Simulation summary

Task: estimate the DFT-PBE result for the (10-10) TiNbC2 surface in R-3m (film 4.5 angstroms in thickness).
Answer: density of electronic states g(E) within roughly 0.2 eV on either side of the Fermi level 0.701 states/eV per atom

Q: What does DFT-PBEsol give for the (0 1 0) PbZnS2 surface in Cm (film 3.7 angstroms in thickness)?
A: The electron affinity (EA) is 3.02 eV.

Task: estimate the DFT (r2SCAN) result for the (1 1 0) Na3Cl2Br surface in I4/mmm (film 11.4 angstroms in thickness).
Answer: surface formation energy 0.18 J m-2

Q: What does DFT (r2SCAN) give for neutral Te on the Se site (Te_Se) in Zn2SeTe in R3m (28 atoms/cell)?
A: The average displacement of first-nearest-neighbor atoms away from the defect site is 0.134 angstrom and the maximum atomic displacement in the host lattice is 0.151 angstrom.

Task: estimate the PET-OMat-S (machine-learned potential) result for Mg2Y4Ni2CuAg in Amm2.
Answer: Hill shear modulus 22.50 GPa, Hill Young's modulus E_H 60.21 GPa, maximum zone-centre phonon frequency ω_max of the modelled cell 211.4 1/cm, enthalpy of mixing ΔH_mix from the Cmmm end members MgY2NiAg and MgY2NiCu 3.151 meV/atom, Poisson's ratio (Voigt–Reuss–Hill average) 0.338 and polycrystalline longitudinal elastic wave velocity v_l 4.166 km s⁻¹

Task: estimate the DFT-PBE result for a neutral S-on-Se antisite in a sheet of WSSe (36-atom cell, from the pure elements).
Answer: formation energy -0.47 eV

Task: estimate the DFT-PBE result for a neutral Ga vacancy defect (Vac_Ga) in a sheet of gallium telluride (biaxial strain ε_∥ = +2.4%, cell size 36 atoms).
Answer: vertical height h between the lowest and highest atoms 4.961 angstrom, average displacement of first-nearest-neighbor atoms away from the defect site 0.118 angstrom and maximum atomic displacement in the host lattice 0.708 angstrom

Q: What does DFT-PBE give for the (1 0 0) SnSiO4 surface in P-42_1m (film 6.7 angstroms in thickness) (remark: doubtful: it includes the strain energy of another functional's geometry)?
A: The surface formation energy is 0.91 J m-2.

Task: estimate the DFT (LDA) result for I on the Te site (I_Te) in Mo2S2SeTe in P3m1 (with 25% iodine).
Answer: theoretical highest occupied to lowest unoccupied eigenvalue gap 0.000 eV

Task: estimate the r2SCAN+rVV10 result for a neutral Ga vacancy defect (Vac_Ga) (site 1 of 2) in GaSc2N3 in P3m1 (supercell size: 36 atoms, reference: pure elements) (remark: doubtful: it includes the strain energy of another functional's geometry).
Answer: formation energy 6.45 eV

Task: estimate the DFT (r2SCAN) result for the (10-11) GeSb2Se2Te2 surface in R-3m (film 3.5 angstroms in thickness).
Answer: mean nearest-neighbour distance 2.764 angstrom, separation of the film's two opposite outermost atomic planes 3.592 angstrom and closest atom–atom distance 2.699 angstrom

Q: What does DFT-PBEsol give for F on the O site (F_O) (next to 1 Ti) in Ba2ZrTiO6 in P4mm (substitution level 1/24) (remark: doubtful)?
A: The net μ_spin per cell is 0.329 μB and the maximum site-projected spin moment is 0.042 μB.

Task: estimate the DFT (r2SCAN) result for the (1 0 0) cristobalite-like boron arsenate surface (film 6.9 angstroms in thickness).
Answer: surface formation energy 1.96 J m-2

Q: What does DFT (r2SCAN) give for Zr on the Th site (Zr_Th) in ThPdSn in F-43m (substitution level 1/8)?
A: The cell length a is 6.731 angstrom, the average distance from the dopant site to its 4 nearest neighbors is 2.803 angstrom and the relative variation of the volume per atom is -2.139 %.

Task: estimate the DFT (LDA) result for MgCdZr2Ni4In2 in Amm2 (remark: doubtful: it includes the strain energy of another functional's geometry).
Answer: E_f -0.27 eV atom⁻¹

Q: What does DFT-PBE give for the (11-20) surface of CoCuSbAs in P3m1 (3.8 Å film) (remark: doubtful: it includes the strain energy of another functional's geometry)?
A: The surface formation energy is 0.79 J m-2.

Task: estimate the RPBE result for the (11-20) Cd2SeTe surface in P3m1 (film 9.1 angstroms in thickness).
Answer: valence band maximum below the vacuum level 5.52 eV

Task: estimate the MACE-MPA-0 (machine-learned potential) result for WVS4 in C2/m (remark: doubtful: it includes the strain energy of another functional's geometry).
Answer: E_f -0.79 eV atom⁻¹

Q: What does PBE+D3(BJ) give for SnGeS2Se2 in P2_1/m?
A: The cell length a is 6.305 angstrom, the b-axis lattice constant is 3.639 angstrom, the unit cell dimension c is 11.74 angstrom, the ρ_calc is 5.098 g/cm^3, the mean nearest-neighbour distance is 2.519 angstrom and the angle between the a and c axes of the conventional cell is 90.42 deg.

Q: What does RPBE give for Br substituting for S in K2MnS2 in Ibam (25% Br) (remark: doubtful)?
A: The theoretical maximum gap around the Fermi energy is 0.432 eV.

Q: What does HSE06@PBE give for the (0 1 0) Cd2ZnS2Se surface in Imm2 (film 6.1 angstroms in thickness)?
A: The theoretical lowest direct bandgap is 2.558 eV.

Q: What does DFT-PBE give for the (100) surface of LaCuSbO in P4/nmm (6.1 Å film)?
A: The density of electronic states g(E) within roughly 0.2 eV on either side of the Fermi level is 0.114 states/eV per atom.

Q: What does DFT-PBEsol give for the (1 0 0) C54 titanium disilicide surface in Fddd (film 4.8 angstroms in thickness)?
A: The surface formation energy is 2.23 J m-2.

Task: estimate the DFT (r2SCAN) result for the (110) surface of Heusler TiCo2Mn in Fm-3m (4.1 Å film) (remark: doubtful).
Answer: workfunction 4.31 eV

Task: estimate the rVV10 result for a two-dimensional crystal of Pb5SnO6 in Pm (2 monolayers) (remark: doubtful).
Answer: electron affinity (EA) 2.40 eV

Q: What does DFT-PBEsol give for F substituting for O (site 2 of 4) in CdZnW2O8 in P2 (12.5% F)?
A: The net μ_spin per cell is 0.959 μB and the maximum site-projected spin moment is 0.553 μB.

Task: estimate the PBE+D3 result for the (1 1 1) antifluorite potassium selenide surface (film 12.9 angstroms in thickness).
Answer: electron affinity (EA) 1.21 eV

Task: estimate the rev-vdW-DF2 result for a sheet of α-GeSe in Pnma (3 layers).
Answer: valence band maximum below the vacuum level 4.71 eV
When GeSe (orthorhombic layered, Pnma) is measured, the ionisation energy is 5.48 eV (XPS).

Task: estimate the SevenNet-l3i5 (machine-learned potential) result for the (100) surface of V2RhCoGe2 in Pmn21 (5.6 Å film).
Answer: surface formation energy 1.73 J m-2

Q: What does DFT-PBEsol give for a neutral Al vacancy defect (Vac_Al) in RhAl3 in Pm-3m (32 atoms/cell)?
A: The density of electronic states g(E) within roughly 0.4 eV on either side of the Fermi level is 0.294 states/eV per atom.

Q: What does r2SCAN+D4 give for cadmium chloride in R-3m?
A: The theoretical E_gap is 4.05 eV.
Measurements on it find a band gap of 6.4 eV (single crystal, near-normal-incidence reflectance).

Q: What does DFT (LDA) give for the (10-10) surface of breithauptite (nickel antimonide) (film 3.4 angstroms in thickness)?
A: The workfunction is 4.91 eV.